DFT results

PBEsol run on La4MoSbSe2 [P2/m] finished: V/N = 29.4 Å3/atom
PBEsol run on Cu2CoSnS4 [Fmm2], -1% uniaxial strain along [010] finished: V/N = 18.6 Å3/atom [experiment: unstrained Cu2CoSnS4 (I-42m): volume = 19.63 Å³/atom (diffraction)]
PBEsol run on Nb3V [Cmcm] finished: V/N = 16.4 Å3/atom
PBEsol run on Mn5Pd [P-3m1] (remark: doubtful) finished: V/N = 11.1 Å3/atom
r²SCAN run on SnZnS2 [P-3m1] finished: V/N = 20.4 Å3/atom
PET-OMat-S (machine-learned potential) run on MoPO5 [C2/c], at 4 GPa finished: V/N = 12.0 Å3/atom [experiment: MoPO5 (Cc) at ambient pressure: volume = 12.23 Å³/atom (300 K, diffraction)]
r²SCAN run on Ti2Ir2Co2ZnAl [P-4m2] finished: V/N = 13.4 Å3/atom
HSE06 run on Fr3HCl2 [P-3m1] finished: V/N = 42.9 Å3/atom